Computed values

formula, space group, case, method, remark, result, experiment
Pd5Cu2Sb, C2/m, "neutral Cu vacancy, supercell size: 32 atoms, reference: pure elements", r²SCAN, -, defect formation enthalpy ΔHf 1.08 eV, -
Cr3B2, P4/mbm, -, PBEsol, -, formation energy from the elements -0.48 eV per atom, -
ordered W0.5Mo0.5GeSi, P4/mmm, -, HSE06, -, density of states within about 0.4 eV of the Fermi energy 0.091 states/eV per atom, -
SrSn2Te3, P-3m1, -, HSE06, -, theoretical width of the largest electronic gap close to EF 1.073 eV; theoretical highest occupied to lowest unoccupied eigenvalue gap 1.073 eV, -
MnSb4Se7, C2/m, "neutral Sb vacancy (7-fold site), 36 atoms per supercell", HSE06, not the ground state, total spin magnetic moment of the cell 12 μB; maximum spin magnetic moment on a single atom 4.468 μB, -
ZnCd5SnO8, Immm, -, r²SCAN, -, hole eff. mass (directional harmonic avg.) 0.792 mₑ, -
CaZrIr2, P4/mmm, -, PBEsol, -, density of states within about 0.4 eV of the Fermi energy 0.362 states/eV per atom, -
CaPt2Ga2(100) surface, P4/nmm, 8.2 Å thick, HSE06, -, vacuum work function 3.73 eV, -
YGa3Cu4O8, C2/m, -, r²SCAN, -, average distance from Y to its 6 nearest neighbors 2.204 angstrom; average distance from Ga to its 6 nearest neighbors 2.030 angstrom, -
TiPt2SSe5, P3m1, "neutral Pt vacancy (next to 6 Se), 36-atom cell", HSE06+D3(BJ), -, density of states within about 0.4 eV of the Fermi energy 0.150 states/eV per atom, -
Ti3Pd5, P4/mmm, "Hf replacing Pd (next to 9 Pd and 5 Ti), site fraction 1/20", HISS, -, density of states within about 0.4 eV of the Fermi energy 0.456 states/eV per atom, -
ordered In0.4Al0.6P(11-20) surface, R3m, 6.0 Å thick, optB88-vdW, -, electron affinity χ 4.97 eV, -
Ba2CrO3F, P4/nmm, -, HSE06, -, lattice constant a 3.978 angstrom; c-axis length 13.76 angstrom; mass per unit volume 6.006 g/cm^3; mean distance to the closest neighbouring atom 2.248 angstrom; shortest interatomic contact 1.879 angstrom, -
r-TiAl2, -, "Mg replacing Al (next to 8 Al and 4 Ti), site fraction 1/16", LDA, -, density of states within about 0.4 eV of the Fermi energy 0.467 states/eV per atom, -
MgSc2Ge2(101) surface, P4/mbm, 12.0 Å thick, PBEsol, -, density of states within about 0.2 eV of the Fermi energy 0.469 states/eV per atom, -
Ga6N3PAs2, P31m, -, PET-OMAD-S (machine-learned potential), -, C44 38.30 GPa; frequency of the highest optical mode at Γ in the computed cell 557.9 1/cm; VRH Poisson's ratio 0.310; Vickers hardness (empirical model) 6.453 GPa; polycrystalline longitudinal sound velocity 5.331 km/s; aggregate shear-wave velocity VS 2.797 km/s, -
ordered Sn0.25Si0.25Ge0.5, P1, -, HSE06, -, theoretical width of the largest electronic gap close to EF 0.667 eV; theoretical highest occupied to lowest unoccupied eigenvalue gap 0.667 eV, -
LiO(001) surface, Pnma, 12.3 Å thick, HSE06, -, theoretical minimum direct band gap 4.040 eV, "bulk LiO (P63/mmc): optical gap = 3.0 eV (powder, 295 K, UV/Vis diffuse reflectance)"
RbYTlInI6, R3, -, PBEsol, doubtful, conduction-band effective mass 1.83 mₑ, -
wurtzstannite Cu2ZnSnS4, -, "Ga replacing Zn, site fraction 1/4", PBEsol, -, theoretical width of the largest electronic gap close to EF 0.459 eV; theoretical highest occupied to lowest unoccupied eigenvalue gap 0.000 eV, -
Mg5GaSn, P4/mmm, "Zn replacing Ga, site fraction 1/8", r2SCAN+SOC, -, substitution energy 0.33 eV, -
Mg6S5Se, C2/m, -, SevenNet-0+D3(BJ) (machine-learned potential), -, cell volume per atom 17.6 Å^3/atom, -
ordered W0.6Mo0.4S2, Cm, "2D form, 2 layers thick", N12, doubtful, VBM depth below vacuum 5.19 eV, -
Rh6NiAl5, Cmmm, "In replacing Al (site 1 of 3), site fraction 1/15", PBEsol, -, density of states within about 0.4 eV of the Fermi energy 0.538 states/eV per atom; spin polarization ratio near the Fermi energy -24.57 %; total spin magnetic moment of the cell 2.546 μB; maximum spin magnetic moment on a single atom 0.521 μB, -